First-principles data

[r²SCAN+rVV10] monoclinic Tl4BaV2O8 (thallium barium vanadium oxide) (space group #8): E_form = -2.1 eV/atom
[r²SCAN+rVV10] trigonal SiAsH (space group #156): magnetic moment per atom = 0.0 μ_B/atom
[the Bethe-Salpeter equation for an X-ray absorption spectrum (on r²SCAN's bands)] γ-ammonium bromide (space group #129): BSE absorption cross-section at the first N K-edge peak = 11.596 Mb
[HSE06 hybrid DFT] trigonal Pb5Bi2S8 (lead bismuth sulfide) (space group #164): calculated E_gap = 0.9 eV
[r²SCAN+rVV10] monoclinic KB2F7 (space group #8): calculated lowest direct bandgap = 9.01 eV
[DFT (PBE)] Ba2CuN2 (space group I4/mmm): magnetic moment per atom = 0.2 μ_B/atom
[r2SCAN meta-GGA] hexagonal La2Cu2I (lanthanum copper iodide) (space group #187): r2SCAN plasma frequency = 2.63 eV, ρ(300 K) for 8 nm × 8 nm wire from r2SCAN = 74.8 μΩ cm, ρph(77 K) from Ziman's formula with r2SCAN = 19.48 μΩ cm, r2SCAN phonon-limited TCR at room temperature = 0.34 % per K, r2SCAN Drude scattering time τ at room temperature = 8.0 fs, ρ_max/ρ_min over crystal directions = 19.44
[DFT (PBE)] cubic intermetallic NaLi2 (space group #227): magnetic moment per atom = 0.0 μ_B/atom
[HSE06 hybrid DFT] orthorhombic Si2O3Te (space group #46): calculated E_gap = 4.2 eV
[r²SCAN+rVV10] monoclinic Sr3OI3Cl (space group #11): crystallographic density Dx = 4.33 g cm⁻³, formation energy ΔEcp relative to the most competing phases = 146 meV per atom, cohesive energy (E_coh) = 4.10 eV/atom
[vdW-DF3-opt2] rhombohedral zirconium(II) iodide (space group #160): magnetic moment per atom = 0.0 μ_B/atom
[r2SCAN meta-GGA] monoclinic GeRuTe (space group #14): static k value = 34
[r²SCAN, of the electrons alone, at long wavelengths] orthorhombic corrosive sublimate (space group #62): birefringence Δn = 0.243, n = 1.913; vs experiment: refractive index 1.859 (at 589 nm, 298 K)
[r2SCAN meta-GGA] tetragonal LaOs2Ge2 (lanthanum osmium germanide) (space group #139): ρ(300 K) for 8 nm × 8 nm wire from r2SCAN = 24.0 μΩ cm
[r²SCAN, from the elastic constants] rhombohedral K2Al2Sb2O7 (space group #166): polycrystalline P-wave velocity VP = 4.78 km/s, vt (polycrystal) = 2.53 km/s, ΘD (elastic) = 297 K
[r2SCAN meta-GGA] pyrite-type zinc(II) fluoride: frequency shift per unit pressure of the highest Gamma-point phonon = 4.78 cm⁻¹ per GPa, Grüneisen parameter γ of the highest Γ-point mode = 1.41, pressure coefficient of the highest-frequency Raman mode = 4.78 cm⁻¹ per GPa, minimum Grüneisen parameter of zone-center modes above 50 cm⁻¹ = -2.12, bulk modulus under hydrostatic pressure = 132 GPa, highest Γ-point phonon frequency without LO–TO splitting = 447 cm-1; vs experiment: ZnF2 (P42/mnm): highest zone-centre phonon 522 cm⁻¹ (polarized Raman scattering at room temperature)
[r2SCAN meta-GGA] hexagonal Ba2Au4H (barium gold hydride) (space group #187): bulk resistivity at room temperature = 34 μΩ cm
[r2SCAN meta-GGA] rock-salt scandium monobismuthide: magnetic moment per atom = 0.0 μ_B/atom
[r²SCAN+rVV10] orthorhombic PbSbO2Br (space group #63): magnetic moment per atom = 0.0 μ_B/atom
[r2SCAN meta-GGA] hexagonal LuCuGe (lutetium copper germanide) (space group #186): crystallographic density Dx = 9.76 g cm⁻³, formation energy ΔEcp relative to the most competing phases = -59 meV per atom, cohesive energy (E_coh) = 4.74 eV/atom, density of states at the Fermi level = 0.12 per eV per atom
[isotropic Eliashberg theory in PBEsol] tetragonal intermetallic CaIn5Sn2 (space group #123): superconducting critical temperature Tc from the isotropic Eliashberg equations = 4.8 K
[r²SCAN+rVV10] triclinic magnesium indium selenide (space group #2): magnetic moment per atom = 0.0 μ_B/atom
[r2SCAN meta-GGA] monoclinic TiNb3CuGe (titanium niobium copper germanide) (space group #5): magnetic moment per atom = 0.0 μ_B/atom
[GW (G₀W₀@r²SCAN)] monoclinic Li3Y(BO3)2 (space group #14): calculated E_gap = 7.8 eV